Simulation summary

* cubic In3Sn [Pm-3m, no. 221], (111) facet, thickness t = 10.8 Å: HSE06 computed Eg 0.00 eV; vs measured: bulk In3Sn (I4/mmm): band gap 0 eV (a metal, no gap)
* monoclinic ordered Mg0.5Hg0.5Se0.75S0.25 [Pm, no. 6]: RS-DDH computed Eg 1.45 eV
* orthorhombic lanthanum cobaltite [Pnma, no. 62], (001) facet, thickness t = 5.4 Å: HISS computed Eg 3.62 eV; vs measured: bulk LaCoO3 (R-3c): band gap 0.3 eV
* orthorhombic Ta2NbMoCo2 [Fmm2, no. 42]: HSE06 computed Eg 0.00 eV
* rhombohedral Ti2NbMoC4 [R-3m, no. 166], (11-20) facet, thickness t = 7.7 Å: LDA computed Eg 0.00 eV
* rhombohedral ordered K2.5Li0.5Sb [R-3m, no. 166], (11-20) facet, thickness t = 11.9 Å: HSE06 computed Eg 0.76 eV
* monoclinic barium disulfide [C2/c, no. 15]: HSE06@PBE computed Eg 2.51 eV; vs measured: BaS2 (C2/c): optical gap 2.7 eV (give or take 0.1, taken as an indirect gap, at room temperature, from a Tauc plot of transmittance, on a polycrystalline film)
* cubic La3YN4 [Pm-3m, no. 221]: PBEsol+SOC computed Eg 0.00 eV
* LiCl, (110) film, about 12 Å thick, with Ag for the outermost Li: N12-SX computed Eg 3.23 eV
* tetragonal Sr2ZnReO6 [I4/m, no. 87]: PBEsol computed Eg 0.00 eV
* rock salt strontium polonide, (001) facet, thickness t = 6.8 Å: HISS+SOC computed Eg 2.14 eV
* monoclinic ordered In0.75Ga0.25Te0.5Se0.5 [Pm, no. 6]: HSE12 (remark: doubtful: the result may owe much to the strain of another method's geometry) computed Eg 1.29 eV
* VMo4Ge3 [I4/mcm], (101) surface, 10.9 Å film: HSE06 computed Eg 0.00 eV
* RhCu5 [P4/mmm]: vdW-DF-cx computed Eg 0.00 eV
* TiCoNiCu, (110)-oriented slab, ~8 Å thick, outermost Cu replaced by Al: HSE06 computed Eg 0.00 eV
* orthorhombic Ca2AgN [Cmcm, no. 63], (001) facet, thickness t = 4.9 Å: r2SCAN+D3(BJ) computed Eg 0.00 eV